DFT results

compound, space group, system, theory, remark, result, lab value
monoclinic Al2InMg2Rh, C2/m, -, PET-MAD-S 1.6 (machine-learned potential), -, Debye temperature from elastic constants 400.9 K, -
trigonal Hg2Mg2SSe3, P3m1, "-3% (10-10) biaxial strain, out-of-plane dimension fixed", WC, doubtful: the gap is so narrow that the bands may be crossed or inverted, theoretical E_gap 0.08 eV, -
orthorhombic B4HfTa, Immm, -, MACE-MPA-0 (machine-learned potential), -, bulk modulus B_0 279 GPa, -
BiCuSeO, P4/nmm, at 3 GPa, DFT-PBEsol, -, lowest zone-center optical phonon frequency (negative if imaginary) 61.20 1/cm, -
triclinic BrCl2In, P1, -, PET-OMAD-S+D3(BJ) (machine-learned potential), without LO-TO splitting, highest Γ-point phonon frequency 276 1/cm, -
tetragonal Fe2Ga3Ru, P4/mmm, -, DFT-PBEsol, -, average DOS within approximately ±0.2 eV of the Fermi level 0.986 states/eV per atom; spin polarisation in the vicinity of the Fermi level -54.69 %; G_Hill 89.45 GPa; Young's modulus E in the Hill approximation 232.5 GPa; elastic stiffness constant C11 257.8 GPa; elastic stiffness constant C12 135.2 GPa, -
MgIrCu2, P4/mmm, -, DFT-r2SCAN, -, "average DOS within approximately ±0.2 eV of the Fermi level 0.501 states/eV per atom; mean magnitude of the group velocity on the Fermi surface 5.386 10⁵ m/s; ħω_p (directional average) 6.081 eV; ħω_p,ab 6.137 eV; c-axis Drude plasma frequency 5.968 eV; directionally averaged resistivity–mean free path product 8.551 10⁻¹⁶ Ω m²", -
hexagonal ScTi5, P-62m, -, vdW-DF, -, average DOS within approximately ±0.2 eV of the Fermi level 1.058 states/eV per atom, -
Ta2WAl, Fm-3m, -, MS2, -, ΔE_f 0.00 eV/atom, -
Cu2ZnSnS4, I-42m, -, DFT (LDA), without LO-TO splitting, highest Γ-point phonon frequency 351 1/cm, "Cu2ZnSnS4 (I-4): highest zone-centre phonon 352 cm⁻¹ (single crystal, polarised Raman scattering)"
trigonal FRuTe, P3m1, -, rVV10, -, elastic stiffness constant C12 54.23 GPa; elastic stiffness constant C13 39.42 GPa; elastic stiffness constant C33 61.68 GPa; elastic stiffness constant C44 17.56 GPa; highest spin moment of any atom 0.938 μ_B; Voigt-Reuss-Hill Poisson ratio ν_VRH 0.383, -
MgNiTh2N4, Pmm2, -, DFT-PBEsol, -, average volume per atom 14.6 A^3/atom, -
Ta4WCr, P4/mmm, -, HSE12, -, average volume per atom 16.6 A^3/atom, -
tetragonal In2Rh, I4/mcm, -, DFT-PBEsol, -, average volume per atom 19.5 A^3/atom, -
Be2SSe, I-42d, at 16 GPa, DFT-PBEsol, without LO-TO splitting, highest Γ-point phonon frequency 732 1/cm, -
orthorhombic AlGaN2, Cmmm, -, RPA@r²SCAN, -, energy relative to the composition-weighted average of GaN and AlN in their P42/mnm forms 7.074 meV per atom, -
trigonal IO6PtRb, P312, under biaxial strain of +0.8% in the (11-20) plane, DFT-PBEsol, -, ΔE vs. the undeformed cell 0.599 meV per atom; average in-plane stress (σ_xx + σ_yy)/2 (tensile > 0) 0.721 GPa, -
rhombohedral Pb2SeTe, R-3m, under biaxial strain of -3% in the (0001) plane, CHGNet 0.3.0 (machine-learned potential), -, lowest zone-center optical phonon frequency (negative if imaginary) 13.25 1/cm, -
LaYCo, Immm, +1.6% uniaxial strain along [100], PET-OMat-S (machine-learned potential), -, lowest zone-center optical phonon frequency (negative if imaginary) 39.05 1/cm, -
triclinic LaNiO4, P-1, under uniaxial strain of -1% in the [001] direction, HISS, -, highest spin moment of any atom 0.898 μ_B, -
TiMo2Se6, P3m1, -1.5% biaxial strain in the (0001) plane, GFN1-xTB (tight binding), doubtful: it relaxed to a cell whose proportions differ from the given one's by over 8%, average volume per atom 19.4 A^3/atom, -
monoclinic AsBa4BiHg2Sb2, Pm, -, HSE03, doubtful, hole eff. mass (directional harmonic avg.) 0.304 mₑ, -
trigonal thallium(I) selenide, P-3m1, -, DFT-r2SCAN, -, average volume per atom 33.3 A^3/atom, -
K2TeSe3, Cc, on the lattice of K2TeS3, DFT-r2SCAN, -, static k value 7.3, -